Calculated properties

formula & symmetry & theory & bulk modulus [GPa] & experiment \\
\hline
rhombohedral BaMgC$_{2}$O$_{6}$ & R-3 & PBEsol & 74 & BaMgC2O6 (R-3c): bulk modulus = 66.2 GPa (single crystal, single-crystal X-ray diffraction in a diamond-anvil cell) \\
rhombohedral Sr$_{3}$In$_{4}$O$_{9}$ & R32 & PBEsol & 123 & - \\
orthorhombic Al$_{3}$BAs$_{2}$P$_{2}$ & Fmm2 & HISS & 102 & - \\
tetragonal Y$_{2}$MoO$_{6}$ & I-42m & PBEsol & 132 & - \\
tetragonal Cs$_{2}$TiBr$_{5}$I & I4mm & PET-MAD-S 1.6 (machine-learned potential) & 11 & - \\
cubic RuRhInSn & F-43m & rev-vdW-DF2 & 170 & - \\
tetragonal ordered Cs$_{0.5}$Rb$_{0.5}$I & P4/mmm & PET-MAD-S 1.6+D3(BJ) (machine-learned potential) & 14 & - \\
orthorhombic K$_{2}$NaLiZn$_{2}$S$_{4}$ & C222 & PBEsol & 30 & - \\
hexagonal MgTi$_{4}$SnC$_{2}$ & P-6m2 & PBEsol & 120 & - \\
tetragonal La$_{2}$Rh$_{4}$CuNiB$_{2}$ & I4/mmm & SevenNet-l3i5 (machine-learned potential) & 144 & - \\
monoclinic WZrSi$_{2}$ & P2$_{1}$/m & PET-OMat-S (machine-learned potential) & 175 & - \\
orthorhombic Rb$_{4}$HI$_{3}$ & Cmmm & PBEsol & 11 & - \\